Sn4S5Se3 (space group P3m1), +2% biaxial strain in the (0001) plane by DFT (LDA) → E_strained − E_unstrained 7.864 meV per atom, average in-plane stress (tensile positive) 2.679 GPa
trigonal GaAlAs₂ (space group P3m1), under biaxial strain of +0.75% in the (0001) plane by HSE06@PBE → calculated E_gap 1.44 eV
high-temperature V₃O₅ (space group C2/c), -3% equibiaxial strain in (001), other strain components zero by DFT (PBEsol) (remark: doubtful) → E_strained − E_unstrained 24.03 meV per atom
rhombohedral Hf₄ZrCN₄ (space group R3m), uniaxial strain ∥ [11̄00]: -1.2% by DFT (PBE) → mean transverse strain ε_trans 0.323 %
orthorhombic Sc₃Ta₃Al₂N₂ (space group Amm2), uniaxial strain ∥ [100]: +2% by MACE-MPA-0 (machine-learned potential) → E_strained − E_unstrained 2.873 meV per atom, uniaxial stress (+ tensile, − compressive) 2.910 GPa
cubic CuAl (space group Pm3̄m) by PET-OMAD-S (machine-learned potential) → V/N 12.9 Å³ per atom; vs lab value: CuAl (C2/m): volume 14.03 Å³/atom (diffraction)
monoclinic HfSi₃O₈ (space group P2) by DFT (LDA) → CBM effective mass 0.87 m_0
hexagonal WMoSe₄ (space group P6̄m2) by rev-vdW-DF2 → a-axis lattice constant 3.303 angstrom, lattice parameter c 13.06 angstrom, ρ_calc 8.014 g/cm³, mean nearest-neighbor separation 2.543 angstrom
orthorhombic ZrHf₂NbN₄ (space group Cmmm) by DFT (PBEsol) → V/N 11.2 Å³ per atom
orthorhombic SrAg₂Hg (space group Cmcm), uniaxial strain ∥ [001]: +2.4% by DFT (PBE) → average DOS within approximately ±0.2 eV of the Fermi level 0.413 states/eV per atom, uniaxial stress (+ tensile, − compressive) 0.615 GPa
trigonal SiGe (space group P3m1), uniaxial strain ∥ [11̄00]: +1% by DFT (LDA) → a-axis lattice constant 3.902 angstrom, lattice parameter c 19.19 angstrom, ρ_calc 3.989 g/cm³, mean nearest-neighbor separation 2.377 angstrom, min. Ge–1NN distance 2.380 angstrom, longest Ge bond length in the first coordination shell 2.446 angstrom
tetragonal ZrTiSe₄ (space group I4̄m2) by DFT (PBEsol) → average DOS within approximately ±0.2 eV of the Fermi level 0.264 states/eV per atom
tetragonal CdCoO₂ (space group P4̄m2) by DFT (PBEsol) (remark: not the ground state) → V/N 13.4 Å³ per atom
trigonal HfPtS₄ (space group P3m1), at the lattice parameters of HfSnS₄ by rev-vdW-DF2 (remark: doubtful) → mh* (harmonic average over directions) 1.565 m_0
cubic Ru₂NiAl (space group Fm3̄m), pressure: 6 GPa by vdW-DF-cx → average DOS within approximately ±0.2 eV of the Fermi level 1.095 states/eV per atom, average Fermi velocity 2.791 10⁵ m/s
SnSSe, free-standing 2D crystal by HSE06@PBE → calculated E_gap 1.64 eV
hexagonal NaCuAs (space group P6₃/mmc) by DFT (PBE) → ΔEf -0.22 eV/atom
CdZnSSe (space group P3m1), +3% biaxial strain in the (11-20) plane by DFT (r2SCAN) → mh* (harmonic average over directions) 0.381 m_0, E_strained − E_unstrained 13.34 meV per atom, average in-plane stress (tensile positive) 3.075 GPa
marcasite-type OsP2 (space group Pnnm) by WC → CBM effective mass 0.75 m_0
Ga4Al4As7Sb (space group Pm) by PBE+D4 → mh* (harmonic average over directions) 0.144 m_0
tetragonal Na₂Si₂O₅ (space group I4₁/a) by DFT (PBEsol) → mh* (harmonic average over directions) 5.687 m_0
monoclinic ZrTiO₄ (space group Pc) by SevenNet-l3i5 (machine-learned potential) → V/N 11.3 Å³ per atom
ferruccite (NaBF₄), under biaxial strain of +0.5% in the (100) plane by HSE06@PBE → calculated min. direct gap 10.52 eV
tetragonal Ge₂ZrTiO₆ (space group P4mm) by LAK (remark: doubtful: it includes the strain energy of another functional's geometry) → ΔEf -2.42 eV/atom
alpha-Al₂S₃, under biaxial strain of -1% in the (0001) plane by vdW-DF-C09 → calculated E_gap 2.99 eV; vs lab value: unstrained Al2S3 (α, P61): band gap 4.1 eV (300 K)
SnZrO3 (space group Pm-3m) by DFT (PBE) → V/N 14.7 Å³ per atom
orthorhombic CoPdNi₂ (space group Pmm2), under biaxial strain of +2.4% in the (010) plane by TPSS → average DOS within approximately ±0.2 eV of the Fermi level 1.375 states/eV per atom, average Fermi velocity 2.096 10⁵ m/s, spin polarisation near the Fermi level -77.99 %, largest local magnetic moment (spin contribution) 1.871 μ_B
SrNiSe2O6 (space group C2/c) by PBE+U → V/N 15.8 Å³ per atom
hexagonal MgS (space group P6₃mc), under biaxial strain of -0.75% in the (112̄0) plane by DFT (LDA) → mh* (harmonic average over directions) 0.673 m_0, E_strained − E_unstrained 0.753 meV per atom, average in-plane stress (tensile positive) -0.584 GPa
orthorhombic GaAlN₂ (space group Pmn2₁) by DFT (PBE) → mh* (harmonic average over directions) 0.605 m_0
orthorhombic SnGeS₂ (space group Pmc2₁), at the lattice parameters of SnGeSe₂ by PBE+rVV10L → calculated min. direct gap 1.450 eV
Sr2MnFeO6 (space group P4/mmm) by DFT (PBEsol) → elastic stiffness coefficient c13 104.2 GPa, elastic stiffness coefficient c33 293.2 GPa, elastic stiffness coefficient c44 112.7 GPa, largest local magnetic moment (spin contribution) 2.791 μ_B, Poisson's ratio (Voigt–Reuss–Hill average) 0.238, longitudinal wave velocity of the polycrystalline aggregate 7.314 km/s